First-principles data

Calculations on a neutral Au antisite on the I site (Au(I)) (site 1 of 2) in AuRbI4O12 (space group C2) (36 atoms/cell) with MS-B86bl yield a calculated maximum gap around the Fermi energy of 1.213 eV and a calculated energy gap between occupied and unoccupied states of 1.213 eV. As measured, undoped AuRbI4O12 (C2) has a band gap of 2.5 eV.
With MS0, we obtain for Hf5S6Se2Te2 (space group Cm) a calculated maximum gap around the Fermi energy of 0.208 eV and a calculated energy gap between occupied and unoccupied states of 0.208 eV.
With hybrid DFT (HSE06), we obtain for SnCdPSb (space group P1) a calculated maximum gap around the Fermi energy of 0.635 eV and a calculated energy gap between occupied and unoccupied states of 0.635 eV.
Calculations on a Si-on-O substitution (Si(O)) (site 3 of 4) in post-titanite CaGe2O5 (1 in every 20 substituted) with revPBE0 yield a calculated maximum gap around the Fermi energy of 3.343 eV and a calculated energy gap between occupied and unoccupied states of 3.343 eV.
With HSE03, we obtain for β-silicon nitride a calculated maximum gap around the Fermi energy of 5.517 eV and a calculated energy gap between occupied and unoccupied states of 5.517 eV. As measured, Si3N4 (amorphous) has a band gap of 5.0 eV (stoichiometric).
Calculations on BiS2 (bismuth disulfide) (space group C2/m) with HSE06+D3(BJ) yield a calculated maximum gap around the Fermi energy of 1.706 eV and a calculated energy gap between occupied and unoccupied states of 1.706 eV. Measurements on it find a band gap of 1.1 eV (monoclinic high-pressure phase, powder, UV-Vis-NIR spectroscopy).
Calculations on a Te-on-S substitution (Te(S)) (site 3 of 3) in HgCu2SiS4 (space group Pmn21) (1 in every 16 substituted) with DFT (LDA) yield a calculated maximum gap around the Fermi energy of 0.389 eV and a calculated energy gap between occupied and unoccupied states of 0.389 eV.
With TASK, we obtain for AlBNP (space group Pmc21) a calculated maximum gap around the Fermi energy of 1.368 eV and a calculated energy gap between occupied and unoccupied states of 1.368 eV.
With DD-RSH-CAM, we obtain for Ta2Ba4O9 (space group P63/m) a calculated maximum gap around the Fermi energy of 7.120 eV and a calculated energy gap between occupied and unoccupied states of 7.120 eV.
Calculations on a Zr-on-Ga substitution (Zr(Ga)) in GaP (gallium phosphide) (1 in every 16 substituted) with r²SCANh yield a calculated maximum gap around the Fermi energy of 1.440 eV, a calculated energy gap between occupied and unoccupied states of 0.000 eV, a total magnetic moment per cell of 1 Bohr magnetons and a largest atomic spin magnetic moment of 0.414 Bohr magnetons. In the lab, undoped GaP (sphalerite, F-43m) shows a band gap of 2.24 eV (298 K).
Calculations on a S-on-I substitution (S(I)) (site 2 of 8) in 8H polytype of cadmium iodide (space group P3m1) (1 in every 24 substituted) with DFT (LDA) yield a calculated maximum gap around the Fermi energy of 1.881 eV and a calculated energy gap between occupied and unoccupied states of 0.000 eV. As measured, undoped CdI2 (hexagonal) has a band gap of 3.47 eV.
Calculations on a neutral Ac monovacancy (V(Ac)) in AcOCl (actinium oxychloride) (space group P4/nmm) (24 atoms/cell) with hybrid DFT (HSE06) yield a calculated maximum gap around the Fermi energy of 3.489 eV, a calculated energy gap between occupied and unoccupied states of 0.532 eV, a total magnetic moment per cell of 3 Bohr magnetons and a largest atomic spin magnetic moment of 0.578 Bohr magnetons.